First-principles data

Formula, System, Functional, Remark, Highest zone-center phonon frequency [cm⁻¹], experiment
2H-WSe₂, biaxially strained by +1.5% in the (0001) plane, GFN1-xTB (tight binding), without LO-TO splitting, 305, unstrained WSe2 (P63/mmc): highest zone-centre phonon = 310 cm⁻¹ (resonant Raman scattering)